First-principles data

According to DD-RSH-CAM, Al4PAs2Sb [#121] ([100] axis strained uniaxially by +3%) has a computed smallest direct gap of 1.697 eV.

According to HISS, Hf2SnN [R-3m] (remark: without LO-TO splitting) has a highest zone-center phonon frequency of 559 cm-1.

According to PBEsol, BiZnS2Cl [#12] has a computed smallest direct gap of 2.245 eV.

According to BEEF-vdW, SrCaMg4In2Sn2 [Amm2] has a density of states within about 0.2 eV of the Fermi level of 0.290 states/eV per atom.

In the lab, InS (Pnnm) shows a volume of 23.29 Å³/atom (diffraction). At the PBEsol+D3 level, InS [#58] (remark: doubtful: it relaxed to a cell whose proportions differ from the given one's by over 8%) shows a volume of 22.5 Å³/atom.

At the r²SCAN level, GaInPAs [#156] ((10-10) in-plane biaxial strain of +1.6%) shows a lowest optical phonon at the zone centre (negative if imaginary) of 35.19 cm⁻¹.

According to r²SCAN, Os2SrO6 [#162] has a formation energy of -1.57 eV/atom.

According to r²SCAN, WMo2Nb3B6 [#5] has a lowest optical phonon at the zone centre (negative if imaginary) of 161.3 cm⁻¹.

At the PET-OMat-S (machine-learned potential) level, Sn2ZnMgAs4 [#82] (remark: without LO-TO splitting) shows a highest zone-center phonon frequency of 287 cm-1.

At the LDA level, ZnSe [Fm-3m] shows a density of states within about 0.2 eV of the Fermi level of 0.348 states/eV per atom, a mean Fermi velocity of 5.235 10⁵ m/s and an energy relative to the zinc blende structure of 264.1 meV/atom.

When Ge (Fd-3m) is measured, the highest zone-centre phonon is 300.6 cm⁻¹ (diamond, Raman). According to GFN1-xTB (tight binding), diamond-cubic Ge [#227] (remark: without LO-TO splitting) has a highest zone-center phonon frequency of 229 cm-1.

At the PBEsol level, AlSr2O3H [#107] (at 6 GPa) shows a lowest optical phonon at the zone centre (negative if imaginary) of 140.6 cm⁻¹, a mean electronic relative permittivity of 3.932, a long-wavelength refractive index (mean over directions) of 1.983 and a birefringence (extraordinary less ordinary index) of 0.034.

At the r2SCAN0 level, Zn5Be3S5Se3 [#156] shows a computed smallest direct gap of 3.899 eV.

According to rev-vdW-DF2, Pd5Hf [#65] has a volume of 15.7 Å³/atom.

At the r2SCAN+rVV10 level, Ti3TeSe5 [P31m] shows a formation energy of -1.23 eV/atom.

According to HSE06, ZrTi2CdIn2 [I4/mmm] has a lowest optical phonon at the zone centre (negative if imaginary) of 73.85 cm⁻¹.

According to PBEsol, CuPt2W [#123] ((100) in-plane biaxial strain of -1.5%) (remark: without LO-TO splitting) has a highest zone-center phonon frequency of 234 cm-1.

According to PBEsol, NaAgLiSb [P63mc] (+1% biaxial strain in the (0001) plane, other dimensions held) has an energy relative to the unstrained cell of 1.252 meV/atom and a mean in-plane stress, positive in tension of 0.916 GPa.

According to PBEsol, AgPtIn2 [#123] has an elastic constant C33 of 132.1 GPa, an elastic constant C44 of 20.85 GPa, a Drude plasma energy (mean over directions) of 7.026 eV, a Drude plasma energy (in the basal plane) of 6.949 eV, a Drude plasma energy (along c) of 7.178 eV and a resistivity times mean free path, ρλ (mean over directions) of 11.78 10⁻¹⁶ Ω m².

According to r²SCAN, CaFe2O4-type In2SrO4 ((001) in-plane biaxial strain of +1.6%) has an energy relative to the unstrained cell of 5.237 meV/atom and a mean in-plane stress, positive in tension of 3.850 GPa.

According to N12, Sr2BaAs2 [#164] (remark: doubtful) has a mean electron effective mass of 0.63 m_e.

When CuGaO2 (Pna21) is measured, the optical gap is 1.47 eV (at an unstated temperature, by diffuse reflectance, on a powder). At the PBEsol level, delafossite CuGaO2 [R-3m] (+1.6% uniaxial strain along [0001], other dimensions held) shows a computed smallest direct gap of 1.495 eV.

According to LAK, AlCuCo2 [#139] has a net magnetic moment of 0.80 μB/atom.

At the MACE-MPA-0 (machine-learned potential) level, Ga4CuAg [#123] shows a formation energy of -0.05 eV/atom.

Experimentally, AgAlS2 (I-42d) has a band gap of 3.19 eV (the energy of the direct band-edge exciton, at 300 K, by thermoreflectance spectroscopy, on a single crystal). At the HSE06 level, AgAlS2 [C2/c] (remark: doubtful: it relaxed to a cell whose proportions differ from the given one's by over 8%) shows a computed band gap of 2.89 eV.

According to PBEsol, GaAl3Rh6Fe2 [#107] has a bulk modulus of 216 GPa.

According to PBEsol, Al2In2PSbAs2 [#6] has a bulk modulus of 62 GPa.

At the HSE06 level, Zr2Ta2CoIrSi4 [C222] (remark: doubtful: the cell and its end members may not have kept one structure) shows an energy of mixing from ZrTaCoSi2 and ZrTaIrSi2 in the I-4m2 structure of 11.12 meV/atom.

At the MACE-MPA-0 (machine-learned potential) level, SnAg2Cu2Sb [#99] shows a formation energy of 0.05 eV/atom.

At the r²SCAN level, BaS3 [#41] shows a lowest optical phonon at the zone centre (negative if imaginary) of 44.15 cm⁻¹.

According to DD-RSH-CAM, Ba3OSe2 [#164] has a computed band gap of 3.25 eV.

According to HSE06, RuYNaH6 [#216] has a computed band gap of 3.95 eV.